Calculated properties

compound; space group; system; functional; remark; result; measured
Na2CdSnTe4; I-42m; (100) surface, 8.2 Å film; GGA-PBEsol; -; electron affinity 4.49 eV; -
RuB₂ (ruthenium boride); Pmmn; P_B, 1 in 16; r2SCAN meta-GGA; -; average DOS within approximately ±0.4 eV of the Fermi level 0.265 states/eV per atom; -
Ca₂InN (calcium indium nitride); Cmcm; (001) slab, 5.0 Å film; GGA-PBE; -; calculated band gap 0.00 eV; bulk Ca2InN (Cmcm): band gap 0 eV (a metal, no gap)
SnGe (tin germanide); Imm2; -; RPBE; doubtful; average DOS within approximately ±0.4 eV of the Fermi level 0.152 states/eV per atom; -
Al₃As₂Ga₄InSb₆; Pm; neutral v_Al (next to 2 As and 2 Sb), 32-atom cell, from the pure elements; GGA-PBEsol; doubtful; defect formation energy 2.30 eV; -
IrCuAl₄ intermetallic; I422; -; GGA-PBE; -; "lattice parameter a 6.083 angstrom; c lattice constant 5.012 angstrom"; -
Cu; Fm-3m; -; SCAN; -; "average DOS within approximately ±0.2 eV of the Fermi level 0.285 states/eV per atom; avg. Fermi velocity v_F 11.43 10⁵ m/s"; -
PdAu intermetallic; R-3m; (11-20) slab, 5.6 Å film; GGA-PBEsol; -; surface energy σ 1.65 J/m^2; -